Calculated properties

Compound	Symmetry	System	Theory	Remark	Result	measured
ordered Hf0.5Ti0.5O2	P2/c	-	PBE	-	formation energy from the elements -3.28 eV per atom	HfTiO4 (orthorhombic alpha-PbO2 type, disordered, Pbcn): formation enthalpy = -2034 kJ/mol (powder, 298 K, oxide-melt solution calorimetry with tabulated oxide enthalpies)
rutile SnO2 (100) surface	P42/mnm	slab thickness = 4.8 Å	PBE	-	valence band maximum below the vacuum level 8.02 eV	SnO2 (rutile, P42/mnm): ionisation energy = 8.5 eV
LaAsTe (010) surface	Pnma	slab thickness = 4.1 Å	PBEsol+D3	doubtful: it includes the strain energy of another functional's geometry	E_surf 1.00 J/m^2	-
Mg3Cd	P63/mmc	-	PBE	-	lattice constant a 6.302 Å; c 5.100 Å	a = 6.26, c = 5.07 Å (DO19)
Ta3Nb3CP5	R32	-	PBE	-	formation energy from the elements -0.43 eV per atom	-
HfMoS4	P-6m2	-	PBE+D3(BJ)	-	lattice constant a 3.324 Å; c 12.03 Å	-
TiMoSi4	F222	-	PBEsol	-	cell volume per atom 13.5 A^3/atom	-
ordered W0.5Mo0.5Si2 (110) surface	P4/mmm	slab thickness = 4.6 Å	PET-OMAD-S (machine-learned potential)	-	E_surf 2.23 J/m^2	-